{"compound": "Nb2PdS6", "system": "nanosheet", "method": "DFT-PBE", "D(E) averaged from about 0.2 eV below to about 0.2 eV above EF [states/eV per atom]": 0.158}
{"compound": "CGa2Mn6N", "space_group": "P4/mmm", "system": "-2.25% uniaxial strain along [001]", "method": "DFT-PBEsol", "D(E) averaged from about 0.2 eV below to about 0.2 eV above EF [states/eV per atom]": 0.758, "spin polarisation in the vicinity of the Fermi level [%]": -36.67, "maximum local spin moment [μB]": 1.136}
{"compound": "CuS4Y2", "space_group": "I4/mmm", "method": "DFT (r2SCAN)", "remark": "doubtful", "D(E) averaged from about 0.2 eV below to about 0.2 eV above EF [states/eV per atom]": 0.156}
{"compound": "MoP", "space_group": "P63/mmc", "method": "DFT-PBEsol", "D(E) averaged from about 0.2 eV below to about 0.2 eV above EF [states/eV per atom]": 0.425}
{"compound": "NiSi4Ta3", "space_group": "Pm", "method": "DFT-PBE", "D(E) averaged from about 0.2 eV below to about 0.2 eV above EF [states/eV per atom]": 0.449}
{"compound": "CrTi3HfN5", "space_group": "I4mm", "method": "DFT-PBEsol", "D(E) averaged from about 0.2 eV below to about 0.2 eV above EF [states/eV per atom]": 0.363, "spin polarisation in the vicinity of the Fermi level [%]": -12.90, "maximum local spin moment [μB]": 1.973}
{"compound": "LiAg5Sn2", "space_group": "Pm", "method": "DFT-PBEsol", "D(E) averaged from about 0.2 eV below to about 0.2 eV above EF [states/eV per atom]": 0.259}
{"compound": "AsNi2P", "space_group": "C2/m", "method": "DFT-PBEsol", "D(E) averaged from about 0.2 eV below to about 0.2 eV above EF [states/eV per atom]": 0.442}
{"compound": "Se3Sn2Te3V", "space_group": "P3m1", "method": "PBE+D3(BJ)", "D(E) averaged from about 0.2 eV below to about 0.2 eV above EF [states/eV per atom]": 0.625, "spin polarisation in the vicinity of the Fermi level [%]": 41.52, "maximum local spin moment [μB]": 1.471}
{"compound": "CoNi3Si4", "space_group": "R3", "method": "DFT (LDA)", "D(E) averaged from about 0.2 eV below to about 0.2 eV above EF [states/eV per atom]": 0.261}
{"compound": "GeHfSiZr", "space_group": "Pm", "system": "-1% biaxial strain in the (001) plane", "method": "DFT-PBEsol", "D(E) averaged from about 0.2 eV below to about 0.2 eV above EF [states/eV per atom]": 0.296, "strain energy Es [meV per atom]": 2.874, "direction-averaged in-plane stress σip (positive for tension) [GPa]": -2.544}
{"compound": "GeIr3Ni3Si2", "space_group": "P-6", "method": "WC", "D(E) averaged from about 0.2 eV below to about 0.2 eV above EF [states/eV per atom]": 0.561}
{"compound": "AgAlAsCo", "space_group": "Pm", "system": "-2.25% biaxial strain in the (001) plane, other dimensions held", "method": "DFT-PBE", "D(E) averaged from about 0.2 eV below to about 0.2 eV above EF [states/eV per atom]": 0.541, "strain energy Es [meV per atom]": 11.60, "direction-averaged in-plane stress σip (positive for tension) [GPa]": -5.609}
{"compound": "C4MoTi2Zr", "space_group": "C2/m", "system": "-1.5% biaxial strain in the (001) plane", "method": "rSCAN", "D(E) averaged from about 0.2 eV below to about 0.2 eV above EF [states/eV per atom]": 0.326}
{"compound": "Ir2NbZr", "space_group": "Amm2", "method": "BLYP", "D(E) averaged from about 0.2 eV below to about 0.2 eV above EF [states/eV per atom]": 0.724, "average electron speed at the Fermi level [10⁵ m/s]": 3.461}
{"compound": "SbBNAs", "space_group": "R3m", "method": "LAK", "remark": "doubtful", "D(E) averaged from about 0.2 eV below to about 0.2 eV above EF [states/eV per atom]": 0.208, "average electron speed at the Fermi level [10⁵ m/s]": 11.79}
{"compound": "IrCoCuAl", "space_group": "F-43m", "method": "DFT-PBE", "D(E) averaged from about 0.2 eV below to about 0.2 eV above EF [states/eV per atom]": 1.054, "average electron speed at the Fermi level [10⁵ m/s]": 2.616, "spin polarisation in the vicinity of the Fermi level [%]": -67.89, "maximum local spin moment [μB]": 0.973}
{"compound": "L12 Fe3Pt", "method": "DFT (r2SCAN)", "D(E) averaged from about 0.2 eV below to about 0.2 eV above EF [states/eV per atom]": 0.991, "average electron speed at the Fermi level [10⁵ m/s]": 2.865, "spin polarisation in the vicinity of the Fermi level [%]": -73.51, "maximum local spin moment [μB]": 3.090, "observed": "ordered moment = 2.7 μB (for Fe)"}
{"compound": "Cu2PbSnTe4", "space_group": "I-4", "method": "DFT (LDA)", "D(E) averaged from about 0.2 eV below to about 0.2 eV above EF [states/eV per atom]": 0.478}
{"compound": "Fe4HfTi", "space_group": "F-43m", "method": "DFT-PBEsol", "remark": "doubtful", "D(E) averaged from about 0.2 eV below to about 0.2 eV above EF [states/eV per atom]": 1.024, "spin polarisation in the vicinity of the Fermi level [%]": -9.52, "maximum local spin moment [μB]": 1.662}
{"compound": "In3Sb", "space_group": "Pmm2", "system": "-2.4% biaxial strain in the (100) plane", "method": "DFT (LDA)", "remark": "doubtful", "D(E) averaged from about 0.2 eV below to about 0.2 eV above EF [states/eV per atom]": 0.497, "average electron speed at the Fermi level [10⁵ m/s]": 8.090, "strain energy Es [meV per atom]": 9.660}
{"compound": "CCr6Cu2N", "space_group": "Fm-3m", "system": "+2.4% biaxial strain in the (111) plane", "method": "DFT (r2SCAN)", "D(E) averaged from about 0.2 eV below to about 0.2 eV above EF [states/eV per atom]": 1.254, "strain energy Es [meV per atom]": 10.97, "direction-averaged in-plane stress σip (positive for tension) [GPa]": 6.957}
{"compound": "MoO3Pb", "space_group": "Pm-3m", "system": "at 20 GPa", "method": "DFT-PBE", "D(E) averaged from about 0.2 eV below to about 0.2 eV above EF [states/eV per atom]": 0.370}
{"compound": "MoTa", "space_group": "Cmmm", "system": "+1.2% shear strain between [100] and [010]", "method": "DFT (LDA)", "D(E) averaged from about 0.2 eV below to about 0.2 eV above EF [states/eV per atom]": 0.642, "average electron speed at the Fermi level [10⁵ m/s]": 7.225, "strain energy Es [meV per atom]": 0.401, "τ [GPa]": 0.654}
{"compound": "MoN2Ti", "space_group": "R-3m", "method": "DFT-PBEsol", "D(E) averaged from about 0.2 eV below to about 0.2 eV above EF [states/eV per atom]": 0.534, "average electron speed at the Fermi level [10⁵ m/s]": 5.540}
{"compound": "C2N3Zr5", "space_group": "R-3m", "system": "-2.25% biaxial strain in the (0001) plane, other dimensions held", "method": "DFT-PBEsol", "D(E) averaged from about 0.2 eV below to about 0.2 eV above EF [states/eV per atom]": 0.249}
{"compound": "AuCoCu2Zn4", "space_group": "Pmmm", "method": "TPSS", "D(E) averaged from about 0.2 eV below to about 0.2 eV above EF [states/eV per atom]": 0.431}
{"compound": "Ba2CaO6Os", "space_group": "Fm-3m", "system": "at 3 GPa", "method": "DFT-PBEsol", "D(E) averaged from about 0.2 eV below to about 0.2 eV above EF [states/eV per atom]": 0.522, "spin polarisation in the vicinity of the Fermi level [%]": 57.51, "maximum local spin moment [μB]": 0.640}
{"compound": "GaTi3", "space_group": "I4/mmm", "method": "DFT (r2SCAN)", "D(E) averaged from about 0.2 eV below to about 0.2 eV above EF [states/eV per atom]": 0.803, "average electron speed at the Fermi level [10⁵ m/s]": 2.724}
{"compound": "Ge5Sn3", "space_group": "P3m1", "method": "RPBE", "D(E) averaged from about 0.2 eV below to about 0.2 eV above EF [states/eV per atom]": 0.057}
{"compound": "InGaSe3", "space_group": "R3c", "method": "LAK", "remark": "doubtful", "D(E) averaged from about 0.2 eV below to about 0.2 eV above EF [states/eV per atom]": 0.012}
{"compound": "B2 AlSc", "system": "+4.5% biaxial strain in the (111) plane", "method": "DFT-PBE", "D(E) averaged from about 0.2 eV below to about 0.2 eV above EF [states/eV per atom]": 0.509, "average electron speed at the Fermi level [10⁵ m/s]": 4.452, "strain energy Es [meV per atom]": 44.91, "direction-averaged in-plane stress σip (positive for tension) [GPa]": 7.679}